Simulation summary

CsH2N (space group Cm), +2% biaxial strain in the (100) plane
functional: HSE06
computed minimum direct band gap: 3.132 eV
elastic strain energy: 0.485 meV/atom
direction-averaged in-plane stress σip (positive for tension): 0.300 GPa

ZnN6 (space group P2_1/c, monoclinic), -1.5% uniaxial strain along [010]
functional: DD-r²SCANH
computed minimum direct band gap: 6.995 eV

KTlPb2Cl6 (space group R3, rhombohedral), +3% biaxial strain in the (10-10) plane
functional: r2SCAN
computed minimum direct band gap: 3.434 eV

Hg2ZnSSe2 (space group P3m1, trigonal)
functional: M06-SX
computed minimum direct band gap: 0.454 eV

SnSi2Ge3 (space group I-4m2), +2% uniaxial strain along [001], other dimensions held
functional: LC-ωPBE
computed minimum direct band gap: 5.320 eV

Li2CaI4 (space group C2/m, monoclinic)
functional: HSE06
computed minimum direct band gap: 5.119 eV

antimonselite (Sb2Se3), -2% biaxial strain in the (010) plane
functional: evGW0@r²SCAN
computed minimum direct band gap: 1.363 eV
experimental value: unstrained Sb2Se3 (orthorhombic, Pnma): smallest direct gap = 1.17 eV (298 K)

In3AlP2Sb2 (space group Pmm2, orthorhombic)
functional: HSE06
computed minimum direct band gap: 0.729 eV
harmonic mean of the directional hole effective masses: 0.136 m₀

orthorhombic MgSiN2, +2.25% biaxial strain in the (100) plane, other dimensions held
functional: HSE06
computed minimum direct band gap: 5.532 eV
experimental value: MgSiN2 (Pna21): smallest direct gap = 6.35 eV (film, optical transmittance)

ordered Sn0.125Si0.875 (space group Amm2, orthorhombic), on the lattice of GeSi7
functional: PBEsol
remark: doubtful: the gap is so narrow that the bands may be crossed or inverted
computed minimum direct band gap: 0.204 eV

Ba3MgN2O (space group P4/mmm, tetragonal)
functional: evGW0@r²SCAN
computed minimum direct band gap: 0.783 eV

Ba2ZrTiO6 (space group Fm-3m, cubic), -0.75% uniaxial strain along [111]
functional: r²SCAN0+SOC
computed minimum direct band gap: 4.911 eV